Computed values

Compound	Space group	System	Functional	Result	experiment
Nb₃B₄	Immm	(010) plane strained biaxially by +2.4%	v2-sregTM	mean density of states in a window of roughly ±0.2 eV centred on EF 0.297 states/eV per atom	-
β-manganese dioxide	-	-	GGA-PBEsol	mean density of states in a window of roughly ±0.2 eV centred on EF 0.251 states/eV per atom; maximum site-projected spin moment 2.421 μB	ordered moment 2.34 μB (rutile, for Mn, neutron scattering)